## CaBi2S4 (space group No. 12)
DFT-r2SCAN results
electron band mass: 0.34 m_e

## W2CrMo3 (space group No. 38)
DFT-PBEsol results
density of states N(E) averaged over approximately EF ± 0.4 eV: 0.650 states/eV per atom
GH: 132.7 GPa
Hill-averaged Young's modulus: 345.5 GPa
highest zone-center phonon frequency of the computed cell: 276.4 cm-1
ΔH_mix relative to WCr2 (I4/mmm) and WMo2 (I4/mmm): 32.43 meV per atom
Hill-averaged Poisson ratio: 0.302

## MgHgZn2Se4 (space group P-4m2), -4.5% biaxial strain in the (001) plane, other dimensions held
DFT-HSE06 results
softest optical mode frequency at q = 0 (negative if unstable): 20.37 cm-1

## MgHg2Zn2Se5 (space group No. 119)
DFT-r2SCAN results
remark: without LO-TO splitting
maximum zone-center phonon frequency (no LO-TO splitting): 316 cm-1

## BaCuAlSi2 (space group No. 119)
SG4 results
remark: without LO-TO splitting
maximum zone-center phonon frequency (no LO-TO splitting): 366 cm-1

## Mg3HgZn2Te6 (space group No. 156)
DFT-r2SCAN results
E_form: -0.7 eV atom⁻¹

## α-gallium mononitride, +1.2% uniaxial strain parallel to [1-100]
DFT-PBEsol results
remark: without LO-TO splitting
maximum zone-center phonon frequency (no LO-TO splitting): 674 cm-1
measured: unstrained GaN (P63mc): highest zone-centre phonon 692 cm⁻¹ (300 K, inelastic x-ray scattering)

## Al2Ga3N5 (space group No. 44)
DFT-r2SCAN results
calculated Eg^dir: 3.067 eV
measured: Al0.4Ga0.6N (alloy, wurtzite, P63mc): band gap 4.22 eV (film, 295 K, optical transmission)

## Sc3BiSeTe5 (space group No. 8), +1% biaxial strain parallel to (100)
rVV10 results
remark: without LO-TO splitting
maximum zone-center phonon frequency (no LO-TO splitting): 237 cm-1

## MoSi2-type Ti2Pd (space group No. 139)
DFT-r2SCAN results
softest optical mode frequency at q = 0 (negative if unstable): 153.7 cm-1

## Zr3Sb (space group No. 221), lattice fixed to that of Ti3Sb
BEEF-vdW results
density of states N(E) averaged over approximately EF ± 0.2 eV: 1.259 states/eV per atom
mean Fermi speed: 3.750 10⁵ m/s
Drude ħω_p (rms average over x, y and z): 5.846 eV
bulk resistivity × MFP, directional mean: 6.600 10⁻¹⁶ Ω m²

## Ti2NbMoN2 (space group No. 44)
PET-OMAD-S (machine-learned potential) results
GH: 94.72 GPa
Hill-averaged Young's modulus: 244.2 GPa
Hill-averaged Poisson ratio: 0.289
isotropic aggregate VP: 6.767 km/s
shear sound speed (polycrystalline): 3.687 km/s
elastic-constant Debye temperature TD: 528.8 K